Simulation summary

trigonal Cd2 Hg2 S1 Se3 [P3m1, trigonal]; M05-2X; calculated E_gap 3.0 eV
trigonal tin(II) iodide [P3m1, trigonal]; rVV10; lowest optical-branch frequency at the BZ center (negative for an imaginary mode) 16.45 1/cm
TmSc2O4I [P4/mmm]; DFT (PBEsol); mean atomic volume 16 A^3/atom
GeSe2O6 [P21/c], +1% biaxial strain in the (100) plane; PBEsol0; calculated Eg (direct) 6.499 eV; vs measured: unstrained GeSe2O6 (P21/c): band gap = 5.27 eV (powder, optical diffuse reflectance)